Calculated properties

crystal & symmetry & case & method & result & expt. \\
\hline
LaGaTe2 (lanthanum gallium telluride) & P2_1/m & neutral Ga vacancy (V_Ga), Ga-rich limit & r2SCAN+rVV10 & E_form 0.90 eV & - \\
Aurivillius-phase CaBi2Ta2O9 & Cmc2_1 & - & an optimally tuned hybrid with spin-orbit coupling & calculated bandgap energy 4.60 eV & - \\
CaNd63 intermetallic & Fm-3m & - & r²SCAN & volumetric mass density 6.66 g cm⁻³; energy above the convex hull of competing phases 16 meV per atom; total DOS at the Fermi energy 1.33 per eV per atom & - \\
2H-SnS2 & - & - & r2SCAN+rVV10 & calculated offset of the lowest direct gap above the band gap E_g in a free-standing single layer 0.26 eV; monolayer ionization potential 7.11 eV; work function difference ΔΦ between the two faces of a free-standing layer 0.00 eV; calculated band gap increase from bulk to freestanding monolayer 0.22 eV; net sheet magnetisation of a free-standing layer 0 μB per nm² & - \\
Ni12Pt2Si7 (nickel platinum silicide) & P-6 & - & r²SCAN & V/N 11.3 Å³/atom & - \\
Mg4Cu intermetallic & I4/m & (110) face & RPBE & energy of hydrogen adsorption with the revised Perdew–Burke–Ernzerhof (RPBE) functional 0.01 eV & - \\
Cu2ZnSiTeS3 & Cm & - & HSE & calculated direct band gap 1.93 eV; volumetric mass density 4.56 g cm⁻³; energy above the convex hull of competing phases 46 meV per atom & - \\
BaCaTi2O6 (barium calcium titanium oxide) & Amm2 & (010) face & the study of adsorption in HSE06 (starting from r2SCAN's structures) & HSE06-calculated hydrogen adsorption energy ΔE_H 0.55 eV & - \\
As2Te2Se & R-3m & Pb on As's site & the study of a defect (r2SCAN+rVV10, against HSE06's band edges) & defect formation enthalpy at mid-gap E_F under the growth conditions most favourable to the defect 0.50 eV & - \\
Lu4Zr3O12 (lutetium zirconium oxide) & P-1 & - & r²SCAN & E_f -3.82 eV atom⁻¹ & - \\
LaCuI & C2/m & - & r2SCAN+rVV10 & V/N 30.7 Å³/atom & - \\
Sc6Ni5Ru intermetallic & Cmmm & (111) face, without spin polarization & r²SCAN & vacuum work function 3.26 eV & - \\
Ta3S2 & Aem2 & - & r2SCAN-L & calculated bandgap energy 0.00 eV & - \\
HfVP (hafnium vanadium phosphide) & Pnma & - & r²SCAN & volumetric mass density 9.71 g cm⁻³; energy above the convex hull of competing phases -147 meV per atom; cohesive energy 6.00 eV atom⁻¹; total DOS at the Fermi energy 0.41 per eV per atom & - \\
GeTe3 & P1 & - & r2SCAN+rVV10 & shear elastic modulus 14 GPa; modulus of elasticity 37 GPa & - \\
eta2-CuAl & C2/m & - & r²SCAN & volumetric mass density 5.51 g cm⁻³; energy above the convex hull of competing phases -13 meV per atom; cohesive energy 3.99 eV atom⁻¹; total DOS at the Fermi energy 0.19 per eV per atom & density 5.31 g/cm³ (η) \\
Ba4HfO6 & R-3c & site: Ba1 & an estimate of Ce³⁺'s light (r2SCAN+U ΔSCF and a learned potential's force constants) & estimated Stokes shift of the Ce³⁺ emission 0.35 eV; estimated spectral width of each of the two luminescence bands of trivalent cerium at 300 K 242 meV & - \\
BaCu2SnS4 (barium copper tin sulfide) & P3_121 & - & r²SCAN & bulk elastic modulus 59 GPa & - \\
MgRuGe (magnesium ruthenium germanide) & Pnma & - & r2SCAN+rVV10 & V/N 16.1 Å³/atom & - \\
TiV2C2 (titanium vanadium carbide) & Immm & (103) face & GGA-PBEsol & vacuum work function 4.21 eV & - \\
SrLaMgRuO6 & P2_1 & - & r²SCAN & flatness of the Wulff polyhedron 1.09 & - \\
Ti2Mo intermetallic & I4/mmm & - & r²SCAN & V/N 16.5 Å³/atom & - \\
Be15CrO16 (beryllium chromium oxide) & Cm & - & HSE & calculated bandgap energy 3.64 eV & - \\
In2Te5 (indium telluride) & Cmcm & without spin polarization & r2SCAN+rVV10 & V/N 32.2 Å³/atom & In2Te5 (C2/c): volume 35.19 Å³/atom (diffraction) \\